{"formula": "ZrSe2", "sg": "I-42d, No. 122", "xc": "hybrid DFT (HSE06)", "computed smallest direct gap [eV]": 2.697, "lab value": "ZrSe2 (P-3m1): smallest direct gap 1.61 eV"}
{"formula": "BeZnGe2As4", "sg": "I-4, No. 82", "xc": "hybrid DFT (HSE06)", "computed smallest direct gap [eV]": 1.578}
{"formula": "LuScAs2O8", "sg": "I-4m2, No. 119", "case": "shear strain of +4.5% between the [001] and [100] directions", "xc": "r2SCAN+SOC", "computed smallest direct gap [eV]": 4.551}
{"formula": "ScIn3GaN5", "sg": "R3m", "case": "-0.75% biaxial strain in the (0001) plane", "xc": "DFT (LDA)", "computed smallest direct gap [eV]": 0.502}
{"formula": "KNaCu2Se2", "sg": "P-3m1, No. 164", "xc": "DFT (r2SCAN)", "computed smallest direct gap [eV]": 0.575}
{"formula": "Pt2SeS", "sg": "Fmmm, No. 69", "case": "-1.5% uniaxial deformation along [100]", "xc": "DD-r2SCANH", "computed smallest direct gap [eV]": 0.974}
{"formula": "RbAg2H2F", "sg": "I4/mmm, No. 139", "xc": "hybrid DFT (HSE06)", "computed smallest direct gap [eV]": 2.206, "hole mass (harmonic mean over directions) [m_e]": 0.280}
{"formula": "BaN6", "sg": "Fddd, No. 70", "xc": "HSE12s", "computed smallest direct gap [eV]": 5.115}
{"formula": "GaAlN2", "sg": "R-3m, No. 166", "xc": "r2SCAN-L", "computed smallest direct gap [eV]": 3.152}
{"formula": "CsRbOsO2F4", "sg": "Cm, No. 8", "xc": "B1WC", "computed smallest direct gap [eV]": 2.926}
{"formula": "Al2ZrO5", "sg": "Cmcm", "case": "+1% biaxial strain in the (001) plane", "xc": "DFT (PBEsol)", "computed smallest direct gap [eV]": 4.881}
{"formula": "GaAl3As2PSb", "sg": "Cm, No. 8", "xc": "HSE12s", "computed smallest direct gap [eV]": 1.192}
{"formula": "KTlSeS", "sg": "Ima2, No. 46", "case": "+0.75% uniaxial deformation along [010]", "xc": "GLLB-SC", "computed smallest direct gap [eV]": 2.500}
{"formula": "Fr2AsOCl4F", "sg": "I4mm", "case": "-2.4% uniaxial strain along [001], other dimensions held", "xc": "hybrid DFT (HSE06)", "computed smallest direct gap [eV]": 3.549}
{"formula": "KCd2AlSe4", "sg": "I-4, No. 82", "case": "external pressure of 2 GPa", "xc": "DFT (LDA)", "computed smallest direct gap [eV]": 1.168}
{"formula": "Na2CdCl4", "sg": "Cmmm", "case": "on the lattice of Na2CdBr4", "xc": "r2SCANh", "computed smallest direct gap [eV]": 5.202}
{"formula": "InGaN2", "sg": "P-4m2, No. 115", "case": "external pressure of 10 GPa", "xc": "B3PW91", "computed smallest direct gap [eV]": 1.972, "lab value": "In0.5Ga0.5N (alloy, wurtzite, P63mc): band gap 1.75 eV (film, 295 K, optical absorption)"}
{"formula": "ScInN2", "sg": "Pmm2, No. 25", "xc": "HISS", "computed smallest direct gap [eV]": 3.240}
{"formula": "Na2SnO3", "sg": "C2/c, No. 15", "xc": "hybrid DFT (HSE06)", "computed smallest direct gap [eV]": 3.679}
{"formula": "BeZnSeTe", "sg": "Pmm2, No. 25", "case": "+3.6% uniaxial deformation along [001]", "xc": "DD-r2SCANH", "computed smallest direct gap [eV]": 2.576}
{"formula": "RbI2", "sg": "C2/m, No. 12", "case": "at the lattice parameters of CsI2", "xc": "RS-DDH", "computed smallest direct gap [eV]": 3.492}
{"formula": "B6P2AsSb3", "sg": "P3m1, No. 156", "xc": "HISS", "computed smallest direct gap [eV]": 1.590}
{"formula": "ScCuSe2", "sg": "R-3m, No. 166", "xc": "DFT (LDA)", "computed smallest direct gap [eV]": 1.361}
{"formula": "Ba3Al2MoO9", "sg": "P-3m1, No. 164", "case": "external pressure of 4 GPa", "xc": "LAK", "computed smallest direct gap [eV]": 2.300}
{"formula": "NaBTiO4", "sg": "I-4, No. 82", "xc": "hybrid DFT (HSE06)", "computed smallest direct gap [eV]": 5.939}
{"formula": "monoclinic Cu2SiS3", "case": "shear strain of +3.6% between the [010] and [100] directions", "xc": "ωB97X", "computed smallest direct gap [eV]": 7.477, "lab value": "unstrained Cu2SiS3 (Cc): band gap 2.56 eV (powder)"}
{"formula": "K2ZnSnSeTe3", "sg": "Cm", "xc": "HISS", "computed smallest direct gap [eV]": 1.131}
{"formula": "BeZn3S4", "sg": "P-43m, No. 215", "xc": "HSEsol", "computed smallest direct gap [eV]": 3.884}
{"formula": "Ga4Sb3P", "sg": "P-43m, No. 215", "case": "-4.5% strain along [111], no Poisson relaxation", "xc": "hybrid DFT (HSE06)", "remark": "doubtful", "computed smallest direct gap [eV]": 0.758}
{"formula": "ScSb2Se2S2Br", "sg": "C2/m, No. 12", "xc": "DFT (LDA)", "computed smallest direct gap [eV]": 1.302}
{"formula": "MgZnSeS", "sg": "P1", "case": "on the lattice of MgCdSeS", "xc": "hybrid DFT (HSE06)", "computed smallest direct gap [eV]": 2.384}
{"formula": "LaLuCu2O2Se2", "sg": "P4mm, No. 99", "xc": "DFT (r2SCAN)", "computed smallest direct gap [eV]": 1.479}